Calculated properties

monoclinic AsBaISe2Sr3 (Pm) was studied in HSE06, where its average distance d_avg from Ba to the 6 nearest atoms equals 3.322 angstrom and its average distance d_avg from Sr to the 6 nearest atoms equals 3.239 angstrom.
Within revTPSS, rhombohedral Al2InN4Sc (R3m) is found to have a hole effective mass mh* harmonically averaged over directions of 0.669 m_e.
rhombohedral Mg4S3Se2Zn (R3m) was studied in PET-OMAD-S (machine-learned potential) (remark: without LO-TO splitting), where its maximum zone-center phonon frequency (no LO-TO splitting) equals 389 1/cm.
orthorhombic Ca3N3V (Cmcm) was studied in TASK, where its computed direct gap Eg,dir equals 1.603 eV.
Zn3InAlS6 (R3m) was studied in PET-OMat-S+D3(BJ) (machine-learned potential), where its softest optical mode frequency at q = 0 (negative if unstable) equals 20.94 1/cm.
rhombohedral Al2Ca3Te6 (R3) (-2% (0001) biaxial strain) was studied in PBEsol, where its computed direct gap Eg,dir equals 1.212 eV.
tetragonal C6HfNb3Ta2 (P4mm) was studied in PBEsol, where its resistivity ρ at 300 K equals 21.0 μΩ·cm.
Within GW (G0W0@r2SCAN), tetragonal In2Se4Sr (I422) is found to have a computed direct gap Eg,dir of 3.098 eV.
cubic Cl6LiRb2Sc (Fm-3m) was studied in PBEsol, where its volume per atom equals 25.0 Å^3/atom.
In experiments on O2Sn (rutile, P42/mnm) at ambient pressure, the band gap is 3.54 eV (298 K, direct). rutile O2Sn (P42/mnm) (at 15 gigapascals) was studied in HSE06@PBE, where its computed direct gap Eg,dir equals 3.528 eV.
MgHg3Te4 (P-4m2) was studied in WC, where its softest optical mode frequency at q = 0 (negative if unstable) equals 23.71 1/cm.
Within r2SCAN, Mg3Sr (Fm-3m) is found to have a Hill shear modulus of 15.76 GPa, a polycrystalline Young's modulus (Hill) of 39.93 GPa, an elastic modulus C11 of 41.17 GPa, an elastic modulus C12 of 22.26 GPa, an elastic modulus C44 of 22.19 GPa and a ν_VRH of 0.267.
Within PBEsol+DMFT, W2Mo2S7Se (P3m1) (+1.5% biaxial strain in the (0001) plane) is found to have a highest long-lived on-site d-electron moment in the paramagnetic (PM) phase of 0.081 μB and an instantaneous d-shell moment (maximum over sites) of 1.741 μB.
Within LDA, BaRhCoSb2 (I-4m2) (remark: doubtful: it includes the strain energy of another functional's geometry) is found to have an enthalpy of formation of -0.49 eV per atom.
Within MACE-MPA-0+D3(BJ) (machine-learned potential), triclinic AlBr2Cl (P1) is found to have an enthalpy of formation of -1.52 eV per atom.
orthorhombic Cd2HgSSe3Zn (Pmm2) (-1.2% (001) biaxial strain) was studied in PBEsol, where its volume per atom equals 25.6 Å^3/atom.
Within r2SCAN+rVV10, monoclinic ordered GeSe0.25S0.75 (Pm) is found to have a density of 4.448 g/cc, a ⟨dNN⟩ of 2.443 angstrom, an a-axis lattice constant of 4.460 angstrom, a b-axis lattice constant of 3.658 angstrom, a unit-cell parameter c of 10.66 angstrom and a β (conventional cell) of 90.17 degrees.
Within PET-OMat-S (machine-learned potential), monoclinic Co4Fe6MnNi (C2/m) is found to have a compression modulus of 162 GPa.
tetragonal Al3P2Sb (I-4m2) (-1% [001] uniaxial strain) was studied in r2SCAN, where its softest optical mode frequency at q = 0 (negative if unstable) equals 90.22 1/cm, its average κL at 300 K equals 35.46 W/m-K, its lattice contribution to the thermal conductivity normal to the c axis at 300 K equals 41.60 W/m-K and its directionally averaged lattice thermal conductivity at 300 K without isotope scattering equals 36.02 W/m-K.
Within MS2, tetragonal Ca4PSn (P4/mmm) is found to have a computed Eg of 0.00 eV.
Within r2SCAN+D3(BJ), trigonal CGe4Sn3 (P3m1) (at 1.5 gigapascals) is found to have a density of states N(E) averaged over approximately EF ± 0.2 eV of 0.128 states/eV per atom.
Measurements on MgS (Fm-3m) find a volume of 17.61 Å³/atom (diffraction). Within PET-OMat-S (machine-learned potential), B4 MgS is found to have a volume per atom of 23.1 Å^3/atom.
Within SevenNet-0 (machine-learned potential), MgCdBe4Te6 (P3m1) is found to have an enthalpy of formation of -0.43 eV per atom.
tetragonal ordered In0.5Al0.5Pb (P4/mmm) was studied in PBEsol, where its density of states N(E) averaged over approximately EF ± 0.2 eV equals 0.439 states/eV per atom, its mean Fermi velocity ⟨vF⟩ equals 10.50 10⁵ m/s, its Hill shear modulus equals 10.49 GPa, its polycrystalline Young's modulus (Hill) equals 29.25 GPa, its elastic modulus C11 equals 56.47 GPa and its elastic modulus C12 equals 42.26 GPa.